Calculated properties

| Crystal | Symmetry | Case | experimental value | Functional | Remark | Cell volume per atom [Å^3/atom] |
|---|---|---|---|---|---|---|
| thallium indium ditelluride (TlInTe2) | I-4m2 | - | TlInTe2 (I4/mcm): volume = 32.38 Å³/atom (diffraction) | vdW-DF3-opt1 | - | 34.2 |
| GaAlB2P4 | Amm2 | - | - | PBEsol+D3(BJ) | - | 15.4 |
| In4PAsSb2 | I-4 | - | - | DFT (LDA) | - | 29.7 |
| BaHfP2 | C2/m | - | - | HSEsol+SOC | - | 23.8 |
| MgAg2SiSe4 | I-4 | - | - | DFT-r2SCAN | - | 25.1 |
| cubic titanium carbide | - | -1.5% uniaxial deformation along [001] | unstrained TiC (Fm-3m): volume = 10.13 Å³/atom (diffraction) | AM05 | - | 9.8 |
| AuCa | Cmcm | - | - | PET-OMAD-S (machine-learned potential) | - | 27.2 |
| chlorine (Cl) | P21/c | pressure: 1.5 GPa | Cl (Cmce) at ambient pressure: volume = 29.05 Å³/atom (diffraction) | rVV10 | - | 23.9 |
| ordered SrMg0.5Zn0.5 | R3m | - | - | DFT-PBEsol | - | 36.8 |
| alpha-titanium | P63/mmc | - | volume = 17.66 Å³/atom (diffraction) | DFT-HSE06 | - | 17.2 |
| ZrTi2CuN | P4/mmm | - | - | DFT-r2SCAN | - | 14.6 |
| VHf2NbC4 | Pmmm | - | - | DFT-r2SCAN | - | 11.3 |
| Ba2ZrTiO6 | Fm-3m | - | - | DFT-PBEsol | - | 13.5 |
| AsSBr | P21/m | - | - | r2SCAN+D4 | - | 25.7 |
| TiAl2 | P6/mmm | - | TiAl2 (Cmmm): volume = 16.09 Å³/atom (diffraction) | TM | - | 15.7 |
| delta′-NbN | P63/mmc | - | volume = 10.55 Å³/atom (diffraction) | DFT-HSE06 | - | 10.4 |
| TaVSn2 | I4mm | - | - | DFT (LDA) | - | 19.9 |
| GaAlS2 | P-6m2 | - | - | vdW-DF2 | - | 23.8 |
| TiMo2Ga | P4/mmm | - | - | DFT-PBEsol | - | 15.0 |
| Pt6AuMn | Fm-3m | - | - | PET-OMat-S (machine-learned potential) | not the ground state | 15.7 |
| ordered GaP0.5Sb0.5 | R3m | - | - | PET-OMAD-S+D3(BJ) (machine-learned potential) | - | 23.3 |
| YAg | Pm-3m | - | volume = 23.52 Å³/atom (diffraction) | DFT-PBEsol | - | 23.0 |
| ScPtPdIn | F-43m | - | - | optB88-vdW | - | 17.9 |
| Er2PdAg | P4/mmm | - | - | DFT-PBEsol | - | 21.6 |